Calculated properties

crystal & space group & system & functional & result & experiment \\
\hline
MgCu$_2$O$_3$ & Pmmn, no. 59 & -0.5% uniaxial strain along [100] & PBEsol+DMFT & largest lasting moment of a d shell in the paramagnet 0.854 μB; largest instantaneous moment of a d shell 0.937 μB & - \\
C$_8$H$_8$N$_{18}$O$_8$ & P$\bar{1}$, no. 2 & +1% biaxial strain in the (001) plane & rVV10 & volume 10.2 Å³ per atom & unstrained C8H8N18O8 (P-1): volume = 10.31 Å³/atom (85 K, diffraction) \\
PbMg$_2$Cl$_6$ & P$\bar{3}$1m, no. 162 & - & MACE-MPA-0 (machine-learned potential) & bulk modulus 31 GPa & - \\
Bi$_2$TeO$_6$ & Cmce, no. 64 & - & DFT (r2SCAN) & longest distance from Te to its first shell of neighbours 1.958 Å & - \\